DFT results

zinc rhenium oxide Zn$_2$Re$_2$O$_7$ (Fd$\bar{3}$m, no. 227); DFT (PBEsol); ρ: 8.040 g cm⁻³; mean nearest-neighbor separation: 1.990 Å; unit-cell parameter a: 10.05 Å; average distance from the Zn site to its 2 nearest neighbors: 2.177 Å
NaCl-type yttrium monoselenide, under 2 GPa; PW91; cell volume per atom: 23.4 A^3/atom [experimental value: YSe (Fm-3m) at ambient pressure: volume = 23.19 Å³/atom (diffraction)]
VN (vanadium mononitride) (P6$_3$/mmc, no. 194); r2SCAN meta-GGA; unit-cell parameter a: 2.749 Å; unit-cell edge length c: 5.270 Å; ρ: 6.256 g cm⁻³; mean nearest-neighbor separation: 2.063 Å; minimum first-shell distance around V: 2.063 Å; d$_{max}$ from V to its first coordination shell: 2.063 Å [experimental value: VN (phase not stated): density = 6.13 g/cm³ (cubic)]
ZrO2 (P42/nmc), -0.75% biaxial strain in the (110) plane; PET-OMAD-S (machine-learned potential); cell volume per atom: 11.0 A^3/atom [experimental value: unstrained ZrO2 (P42/nmc): volume = 11.16 Å³/atom (diffraction)]
PdSn (R-3m); TPSS; density of electronic states g(E) within roughly 0.2 eV on either side of the Fermi level: 0.545 states/eV per atom; mean Fermi velocity ⟨v$_F$⟩: 6.827 10⁵ m/s; relative energy E$_{rel}$ (reference: Pnma structure): 178.0 meV per atom
Ba2TiSnO6 (I4/mmm), on the lattice of Sr2TiSnO6; r²SCANh; calculated minimum direct band gap: 4.864 eV
In4BSb5 (Cm); DFT-LDA (remark: doubtful); density of electronic states g(E) within roughly 0.2 eV on either side of the Fermi level: 0.056 states/eV per atom
InSbSe3, sheet; DFT (PBE) (remark: doubtful); ionization potential (IP): 5.41 eV